SnSi4C5 (P3m1) by GFN1-xTB (tight binding) => mh* (harmonic average over directions) 1.204 m_0
Ge4OS3 (Pm) by LDA => calculated direct band gap 1.307 eV
face-centered cubic Pb by PBE => mean Fermi speed 13.41 10⁵ m/s, direction-averaged ωp 8.901 eV, (ρλ)_avg over directions 8.536 10⁻¹⁶ Ω m² [observed: plasma energy = 7.36 eV (Drude fit by eye to infrared optical constants)]
cubic perovskite SrRuO3 by HSEsol (remark: doubtful) => total magnetic moment per atom 0.43 Bohr magnetons per atom [observed: SrRuO3 (GdFeO3-type orthorhombic perovskite, Pnma): saturation moment per atom = 0.32 μB (approximate)]
Ca2Y2CSb2 (P-6m2) by PET-MAD-S 1.6 (machine-learned potential) => K0 51 GPa
Y3GaN4 (P-43m), in the Y3ScN4 lattice by PBEsol => calculated direct band gap 0.363 eV
ordered In0.5Ga0.25Al0.25Sb (Pmm2) by r²SCAN => lattice parameter along the a axis 4.492 Å, cell length b 8.984 Å, unit-cell parameter c 6.361 Å, density ρ 5.261 g/cm³, average nearest-neighbour interatomic distance 2.719 Å, shortest Al nearest-neighbour distance 2.693 Å
Al8As7Sb (Pm), -1.2% uniaxial strain along [010] by LDA (remark: doubtful) => electron effective mass m* 0.14 m_0
BaPbHfZrO6 (Pmmm), ε_[010] = -2%, uniaxial by HSE06@PBE => calculated energy band gap 4.59 eV
InGa3Se2S2 (P3m1), at 2 GPa by PBE+D4 => calculated energy band gap 0.98 eV
BiVS4 (P-6m2), ε_[1-100] = -2.4%, uniaxial by LDA => calculated energy band gap 0.00 eV
Ge3Sc2Se3Te3 (C2/m), +1.6% uniaxial strain along [001], other dimensions held by PBE => mh* (harmonic average over directions) 0.356 m_0, strain-induced change in total energy 1.766 meV per atom, applied uniaxial stress (σ > 0 for tension) 1.327 GPa
ordered In0.5Ga0.5As (P3m1) by r²SCAN+rVV10 (remark: doubtful: it includes the strain energy of another functional's geometry) => enthalpy of formation -0.35 eV atom⁻¹
ordered VW0.5Mo0.5Te4 (P-6m2) by r²SCAN+rVV10 => largest local spin magnetic moment μ_spin 1.202 μB
B32 LiGa by RPBE => mean atomic volume 16.1 Å³/atom [observed: volume = 14.67 Å³/atom (diffraction)]
VHfS4 (P2/m) by PBE+D3(BJ) => average distance from the Hf site to its 6 nearest neighbors 2.508 Å
cubic ZrO2 (Fm-3m), pressure: 7.5 GPa by PBEsol => mh* (harmonic average over directions) 0.700 m_0
ordered LaIn0.5Ga0.5O3 (R3) by PBEsol => calculated energy band gap 3.19 eV
KNaGeF6 (F-43m), ε_biax = -0.5% in the (001) plane by PET-MAD-S 1.6+D3(BJ) (machine-learned potential) => mean atomic volume 14.4 Å³/atom
ordered GeS1.5Te0.5 (P3m1) by optB88-vdW => enthalpy of formation -0.26 eV atom⁻¹
In2AlP2Sb (Imm2), ε_biax = -2% in the (001) plane by PBEsol => calculated direct band gap 0.313 eV
fcc Co by PBE => K0 215 GPa [observed: bulk modulus = 187 GPa (fcc)]
NbSbI (R3m) by LDA => density of states N(E) averaged over approximately EF ± 0.2 eV 0.994 states/eV per atom, mean Fermi speed 2.650 10⁵ m/s
TiCrP (P-62m), at 10 GPa by PBEsol => density of states N(E) averaged over approximately EF ± 0.2 eV 0.487 states/eV per atom
L12 NbRu3 (Pm-3m), ε_biax = -2.4% in the (001) plane by PBE => density of states N(E) averaged over approximately EF ± 0.2 eV 1.148 states/eV per atom, mean Fermi speed 4.625 10⁵ m/s, strain-induced change in total energy 19.38 meV per atom, average in-plane normal stress (+ tensile, − compressive) -9.187 GPa
YTaO4 (P-4m2) by PW91 (remark: doubtful) => mh* (harmonic average over directions) 1.362 m_0
ordered In0.25Ga0.75Te (P3m1) by HSE06 => calculated direct band gap 0.906 eV
Si2CGe (R3m), ε_[0001] = -0.5%, uniaxial by GFN1-xTB (tight binding) => density of states N(E) averaged over approximately EF ± 0.2 eV 0.115 states/eV per atom, strain-induced change in total energy 0.226 meV per atom, applied uniaxial stress (σ > 0 for tension) -1.087 GPa
TiC2O6 (C2) by SevenNet-l3i5 (machine-learned potential) => K0 90 GPa
WMo2 (Fmmm) by PBE => density of states N(E) averaged over approximately EF ± 0.2 eV 0.571 states/eV per atom, mean Fermi speed 7.345 10⁵ m/s
GaAl3N4 (Cm), +1% biaxial strain in the (001) plane, other dimensions held by HSE06@PBE => calculated direct band gap 4.662 eV [observed: Al0.75Ga0.25N (alloy, wurtzite, P63mc): band gap = 5.25 eV (film, 300 K, deep-UV photoluminescence)]
ordered WS1.75Se0.25 (Pm), ε_biax = -1.6% in the (001) plane by PBE+D3(BJ) => maximum distance from W to its first-shell neighbors 2.523 Å, ε⊥ (normal to the (001) plane) 0.549 %